First-principles data

- TbCrC2 (space group Pnma, orthorhombic): r²SCAN (remark: 4f moments left out) net magnetization 0.00 μB per atom
- Pa3Ir3Sb4 (space group I-43d, cubic), element: Sb: r²SCAN, harmonic single-axis r.m.s. atomic displacement √⟨u²⟩ of Sb at T = 298 K (r2SCAN meta-GGA) 0.071 Å
- BaHgSbH (space group P4/nmm, tetragonal): GGA-PBEsol resistivity anisotropy ρ_max/ρ_min 2.09, phonon-limited resistivity along the most conductive direction at 300 K 90.25 micro-ohm cm, 300 K nanowire resistivity for a square cross section 8 nm on a side 187.2 micro-ohm cm, electron momentum relaxation time at 300 K (Drude model) 15.1 fs, DFT-PBEsol intraband plasma frequency 1.72 eV, phonon-limited electrical resistivity at 77 K from the Ziman formula 23.72 micro-ohm cm
- chalcopyrite silver gallium diselenide: r²SCAN+rVV10 mean atomic volume 24.5 Å³ per atom [experimental value: volume 24.42 Å³/atom (diffraction)]
- sodium metaniobate (space group R3c, rhombohedral): evGW0 theoretical energy gap 4.88 eV [experimental value: NaNbO3 (Pbcm): band gap 3.4 eV (approximate typical value)]
- NaSr2SbS4 (space group Cm, monoclinic): r²SCAN with spin-orbit coupling r²SCAN single-axis weight of the spin polarisation at the bottom of the conduction band 84 %, valley splitting at the valence band maximum (r2SCAN) 0.000 meV
- CaAlSi3 (space group P3m1, trigonal), wavelength: 200, thickness: 10: r²SCAN CIE b* -2, C* 3, solar absorptance of a flat surface 48 %, luminous transmittance in daylight (10 nm film) 28 %, hyperbolic bandwidth 0.36 eV, 200 nm reflectivity contrast between light polarizations 1 points
- Li2GeN2 (space group I-42d): r²SCAN formation enthalpy -0.57 eV/atom